Calculated properties

We ran PET-OMat-S (machine-learned potential) on YScC (P2/m) (+1.6% uniaxial strain along [010]) and found that its volume is 20.6 Å³/atom. When MgSc3Ru2 intermetallic (P4/mmm, tetragonal) is calculated with vdW-DF2, the volume is 19.8 Å³/atom. We ran rVV10 on Hf2S3Te (P3m1) and found that its volume is 25.0 Å³/atom. When VNi2Ga intermetallic (P4/mmm, tetragonal) is calculated with DFT-LDA, the volume is 11.4 Å³/atom. In experiments on VNi2Ga (Fm-3m), the volume is 12.23 Å³/atom (diffraction).